Computed values

DFT (PBEsol) gives orthorhombic W2Nb [Cmcm, No. 63] (biaxially strained by +2.4% in the (100) plane, cell otherwise fixed) a lowest ω_opt(Γ) (< 0 if imaginary) of 117.0 1/cm.
DFT-LDA gives monoclinic In4HgSeTe2 [P2/m, No. 10] (at 4 gigapascals) an electronic DOS in a window of about ±0.2 eV centered on the Fermi energy of 0.385 states/eV per atom.
DFT-LDA gives monoclinic MgHg2S3 [Cc, No. 9] (uniaxial strain ε = +1.2% along [010]) a calculated bandgap of 0.47 eV.
r2SCAN meta-GGA gives orthorhombic KHfF5 [Immm, No. 71] (remark: without LO-TO splitting) a top zone-centre optical mode of 611 1/cm.
When ZnAs (Pbca) is measured, the volume is 19.49 Å³/atom (300 K, diffraction). PET-OMat-S (machine-learned potential) gives CdSb-type zinc monoarsenide an atomic volume of 20.1 Å³/atom.
rVV10 gives monoclinic ordered NbSe0.75S1.25 [Cm, No. 8] a heat of formation of -1.01 eV/atom.
CHGNet 0.3.0 (machine-learned potential) gives tetragonal Fe5NiGa2 [I4/mmm, No. 139] (under biaxial strain of -2% in the (100) plane) a lowest ω_opt(Γ) (< 0 if imaginary) of -73.25 1/cm.
r2SCAN meta-GGA predicts that cubic Tl3OI [Pm-3m, No. 221] (remark: without LO-TO splitting) has a top zone-centre optical mode of 50 1/cm.
r2SCAN50 predicts that trigonal ordered Hg0.5Cd0.5S0.5Te0.5 [P3m1, No. 156] has a calculated bandgap of 2.54 eV.
r2SCAN meta-GGA predicts that Ga6N2SbAs3 [P1] has a heat of formation of -0.25 eV/atom.
HISS gives orthorhombic MgRuIrSn [Imm2, No. 44] an electronic DOS in a window of about ±0.4 eV centered on the Fermi energy of 0.224 states/eV per atom.
DFT (PBEsol) predicts that tetragonal CoRh3Sn8 [P422, No. 89] has a heat of formation of -0.37 eV/atom.
r2SCAN+rVV10 gives Ta3ZrW2C3 [P3m1] a heat of formation of -0.47 eV/atom.
revPBE0 gives rhombohedral CdB2GeO6 [R-3, No. 148] an atomic volume of 9.9 Å³/atom.
HSE06 hybrid DFT predicts that VNbC2 [I41/amd] has an electronic DOS in a window of about ±0.2 eV centered on the Fermi energy of 0.398 states/eV per atom.
SevenNet-0 (machine-learned potential) predicts that Ba2Sr4ZrO8 [I4/mmm] has a speed of sound (shear waves, polycrystal) of 2.936 km s⁻¹ and a Debye temperature Θ_D from the average sound velocity of 364.3 K.
HSE06 hybrid DFT gives orthorhombic HfZnAl2 [Cmmm, No. 65] an atomic volume of 16.6 Å³/atom.
LAK predicts that cubic ordered Ba0.5Sr0.5NiO3 [Fm-3m, No. 225] (remark: doubtful) has a net magnetic moment μ of 0.25 Bohr magnetons per atom.
r2SCAN+rVV10 predicts that rhombohedral Ca3Bi2Se6 [R-3m, No. 166] (remark: without LO-TO splitting) has a top zone-centre optical mode of 262 1/cm.
r2SCAN meta-GGA predicts that trigonal Hg6S5Se [P3m1, No. 156] has a density of 7.503 g/cm^3, an average nearest-neighbour interatomic distance of 2.575 Å, a lattice constant a of 4.220 Å, a cell length c of 20.70 Å and an average distance from the Hg site to its 4 nearest neighbors of 2.586 Å.
DFT (PBEsol) predicts that tetragonal Cs2TeCl4Br2 [I4/mmm, No. 139] (remark: without LO-TO splitting) has a top zone-centre optical mode of 263 1/cm.
PET-OMat-S+D3(BJ) (machine-learned potential) predicts that trigonal NaSnAs [P3m1, No. 156] has an elastic tensor component C44 of 18.04 GPa, a VRH Poisson's ratio of 0.219, a polycrystalline P-wave velocity of 3.635 km s⁻¹, a speed of sound (shear waves, polycrystal) of 2.180 km s⁻¹ and a Debye temperature Θ_D from the average sound velocity of 240.9 K.
r2SCAN meta-GGA gives V4GaGe [P4/mmm] (+2% biaxial strain in the (001) plane, other dimensions held) an electronic DOS in a window of about ±0.2 eV centered on the Fermi energy of 0.754 states/eV per atom, an E(ε) − E(0) of 13.82 meV atom⁻¹ and an average in-plane stress (σ_xx + σ_yy)/2 (tensile > 0) of 7.674 GPa.
As measured, WS2 (P63/mmc) has a smallest direct gap of 1.97 eV (spectroscopic ellipsometry). HSE06+D3(BJ) predicts that 2H-tungsten(IV) sulfide [P63/mmc, No. 194] has a calculated minimum vertical band gap of 2.247 eV.